Simulation summary

A 2D slab of ordered Cd₀.₅Hg₀.₅Cl₂ was studied in HSE06, where its calculated smallest direct gap equals 3.953 eV. Pt₃IrAl₄ [No. 146] (+1% uniaxial strain along [0001]) was studied in PBE, where its average volume per atom equals 14.8 A^3/atom. ordered GeS₀.₅Se₀.₅ [No. 166] was studied in rev-vdW-DF2, where its average volume per atom equals 21.8 A^3/atom. Measurements on MgZn2O3 (alloy, P63mc) find a band gap of 3.99 eV (film, optical transmission). Within HSE06@PBE, MgZn₂O₃ [No. 44] is found to have a calculated E_g of 3.14 eV.